DFT results

AgBiP2Se6 [R-3] by r²SCAN+rVV10 → average volume per atom 25.7 Å^3/atom [measured: volume = 25.30 Å³/atom (293 K, diffraction)]
Cr₂.₅W₂.₅Si₃ [#140], random substitutional alloy by DFT (r2SCAN) → average volume per atom 13.4 Å^3/atom
MoSe1.857O0.143 [R3m], random alloy by r²SCAN+rVV10 → average volume per atom 20.3 Å^3/atom
Cu2CdSn0.25Ge0.75Se4 [I-42m], random alloy by DFT (r2SCAN) → average volume per atom 23.4 Å^3/atom
NiPt₀.₅Fe₀.₅ [#123], random substitutional alloy by DFT (r2SCAN) → average volume per atom 12.3 Å^3/atom
V₀.₅Ga₁.₅O₃ [#167], random substitutional alloy by r²SCAN+U → average volume per atom 9.8 Å^3/atom
GdTi0.25Fe0.75O3 [Pnma], random alloy by r²SCAN+U → average volume per atom 11.7 Å^3/atom
IrCaF₆ [#12] by r²SCAN+rVV10 → average volume per atom 13.3 Å^3/atom
GdOI [#129] by r²SCAN+rVV10 → average volume per atom 24.1 Å^3/atom
orthorhombic W₃Al₂O₁₂ by DFT (r2SCAN) → average volume per atom 15.4 Å^3/atom
LaAsOSe₂ [#129] by r²SCAN+rVV10 → average volume per atom 22.1 Å^3/atom
triclinic perovskite NiBiO₃ by r²SCAN+U → average volume per atom 11.8 Å^3/atom
TaNbO₅ [#15], random substitutional alloy by DFT (r2SCAN) → average volume per atom 12.0 Å^3/atom
Ca4NiO6 [R-3c] by r²SCAN+U → average volume per atom 12.0 Å^3/atom
InNiBa [#11] by r²SCAN+rVV10 → average volume per atom 28.2 Å^3/atom
Ti5NbO12 [C2/m] by r²SCAN+U → average volume per atom 10.7 Å^3/atom